First-principles data

orthorhombic MoWSi in No. 59 was studied in PET-MAD-S 1.6 (machine-learned potential), where its volume per atom equals 14.8 Å^3/atom.

tetragonal CuRuLa$_2$C in No. 123 was studied in SevenNet-0 (machine-learned potential), where its volume per atom equals 21.9 Å^3/atom.

Within DFT (PBEsol), Cu2MnSnOSe3 in Cm is found to have a volume per atom of 19.8 Å^3/atom.

CsWBr6 in R-3m (+4.5% biaxial strain in the (0001) plane) was studied in SevenNet-l3i5 (machine-learned potential), where its volume per atom equals 41.3 Å^3/atom.

Within r2SCAN+rVV10, PdCu3N in Pm-3m is found to have a volume per atom of 11.2 Å^3/atom.

Within PBEsol+D3(BJ), orthorhombic SiS$_2$ (uniaxially strained by -1.5% along [010]) (remark: doubtful: it relaxed to a cell whose proportions differ from the given one's by over 8%) is found to have a volume per atom of 22.0 Å^3/atom. In experiments on unstrained SiS2 (Ibam), the volume is 24.65 Å³/atom (diffraction).

α-VSr$_2$O$_4$ in No. 139 was studied in PET-OMat-S (machine-learned potential), where its volume per atom equals 13.9 Å^3/atom. In experiments on VSr2O4 (I4/mmm), the volume is 13.22 Å³/atom (diffraction).

Within r2SCAN meta-GGA, cubic PdPtMgSi in No. 216 is found to have a volume per atom of 14.4 Å^3/atom.

rhombohedral CdMgSe$_2$ in No. 160 (uniaxially strained by -1.2% along [0001]) was studied in SevenNet-0 (machine-learned potential), where its volume per atom equals 28.3 Å^3/atom.

tetragonal AgPd$_2$V in No. 123 was studied in PET-OMat-S (machine-learned potential), where its volume per atom equals 15.4 Å^3/atom.

Cd2Zn3SSe4 in R3m was studied in r2SCAN meta-GGA, where its volume per atom equals 24.4 Å^3/atom.

Within r2SCAN meta-GGA, antiperovskite Li$_3$SH is found to have a volume per atom of 10.8 Å^3/atom.

Within SevenNet-l3i5 (machine-learned potential), cubic GaMg$_3$N in No. 221 is found to have a volume per atom of 15.6 Å^3/atom.

Within HSE06 hybrid DFT, zinc blende SiGe (uniaxially strained by +2.25% along [110]) is found to have a volume per atom of 21.7 Å^3/atom.

rhombohedral Al$_3$ScInN$_5$ in No. 160 was studied in r2SCAN+D3(BJ)+SOC, where its volume per atom equals 12.1 Å^3/atom.

Within DFT-LDA, tetragonal Mo$_2$Si in No. 129 is found to have a volume per atom of 14.5 Å^3/atom.

trigonal TiSiC$_2$ in No. 156 (under an applied pressure of 12 GPa) was studied in PET-OMAD-S (machine-learned potential), where its volume per atom equals 10.9 Å^3/atom.

BaIn2Ga2 in I4/mmm (at 4 GPa) was studied in HSE06 hybrid DFT, where its volume per atom equals 24.2 Å^3/atom.

Within DFT (PBEsol), tetragonal GaBiAg$_2$Se$_4$ in No. 82 is found to have a volume per atom of 27.4 Å^3/atom.

orthorhombic CuMo$_3$ in No. 71 was studied in HSE06 hybrid DFT, where its volume per atom equals 14.7 Å^3/atom.

Within GAM, Cd3Pt6CoNi2 in C2/m is found to have a volume per atom of 16.0 Å^3/atom.

Within DFT-LDA, monoclinic SnFBr in No. 12 is found to have a volume per atom of 20.4 Å^3/atom.

tetragonal TeSe$_2$ in No. 92 was studied in r2SCAN meta-GGA, where its volume per atom equals 31.9 Å^3/atom.

Ta2VSi2C5 in P3m1 was studied in PET-MAD-S 1.6 (machine-learned potential), where its volume per atom equals 12.0 Å^3/atom.

Within DFT (PBEsol), orthorhombic Al$_2$Ga$_2$N$_3$P in No. 25 is found to have a volume per atom of 12.8 Å^3/atom.

ZnCd5S2Te4 in P3m1 was studied in PET-MAD-S 1.6 (machine-learned potential), where its volume per atom equals 30.6 Å^3/atom.

tetragonal Ga$_2$CuLiSe$_4$ in No. 121 (uniaxially strained by +1% along [100]) was studied in DFT (PBEsol), where its volume per atom equals 22.0 Å^3/atom.

Within CHGNet 0.3.0 (machine-learned potential), rhombohedral Ga$_4$InSb$_5$ in No. 160 (under biaxial strain of -1.2% in the (0001) plane) is found to have a volume per atom of 30.9 Å^3/atom.

orthorhombic VInO$_4$ in No. 63 (under biaxial strain of -0.75% in the (100) plane) was studied in PET-MAD-S 1.6+D3(BJ) (machine-learned potential), where its volume per atom equals 13.3 Å^3/atom. In experiments on unstrained VInO4 (Cmcm), the volume is 13.53 Å³/atom (diffraction).

monoclinic Bi$_2$Y$_2$GdLa in No. 12 was studied in HSE06 hybrid DFT, where its volume per atom equals 30.5 Å^3/atom.

Within DFT (PBEsol), HgAg2SiTe4 in I-42m is found to have a volume per atom of 30.6 Å^3/atom.

trigonal MgSrSbH in No. 156 was studied in HSE06 hybrid DFT, where its volume per atom equals 23.5 Å^3/atom.